Ca₂PF (P-3m1)
functional: DFT (PBEsol)
volume: 22 Å³/atom

H₂MnO₂, two-dimensional crystal
functional: PW91
remark: without LO-TO splitting
top optical phonon: 3654 cm-1

K₂HgTiTe₄ (I-42m), -3% biaxial strain in the (001) plane
functional: DFT (PBE)
lattice constant a: 8.592 Å
lattice constant c: 7.181 Å
density: 5.244 g/cm³
mean distance to the nearest neighbour: 2.915 Å
shortest distance from K to its first shell of neighbours: 3.559 Å
longest distance from K to its first shell of neighbours: 3.741 Å

HfNbO₄ (P-4m2)
functional: DFT (PBE)
density of states within about 0.2 eV of the Fermi level: 0.662 states/eV per atom

α-LiAlO₂
functional: RPBE
calculated smallest direct gap: 6.351 eV

ordered PdTe₀.₅Se₁.₅ (P2₁)
functional: DFT (PBE)
density of states within about 0.4 eV of the Fermi level: 0.564 states/eV per atom

NbMoSe₄, two-dimensional crystal, +0.8% biaxial strain in its plane
functional: DFT (PBE)
calculated band gap: 0.0 eV

Hf2Ru2AsP (P-6)
functional: MACE-MPA-0 (machine-learned potential)
energy of formation: -0.9 eV/atom

ordered Mg₀.₈Zn₀.₂O (R-3m), -1.5% uniaxial strain along [0001], other dimensions held
functional: vdW-DF
calculated band gap: 3.9 eV

BaAl₂ZrO₆ (R32), at 2 GPa
functional: MACE-MPA-0 (machine-learned potential)
volume: 11 Å³/atom

CsCl-type CsBr (Pm-3m)
functional: rev-vdW-DF2
volume: 39 Å³/atom

ordered Cd₀.₂₅Zn₀.₇₅Se (P3m1)
functional: DFT (PBE)
elastic constant C33: 102.2 GPa
elastic constant C44: 18.97 GPa

ordered Sn₀.₂₅Si₀.₇₅C (Amm2), +1.6% uniaxial strain along [100]
functional: SevenNet-l3i5 (machine-learned potential)
remark: without LO-TO splitting
top optical phonon: 802 cm-1

rhombohedral LaGaO₃
functional: SevenNet-0 (machine-learned potential)
volume: 12 Å³/atom
observed: volume = 11.91 Å³/atom (diffraction)

NbWSi (P-62m)
functional: PET-OMat-S (machine-learned potential)
bulk modulus: 222 GPa

ScCl3, sheet
functional: SevenNet-0 (machine-learned potential)
mean in-plane Young's modulus of the sheet: 16.14 N/m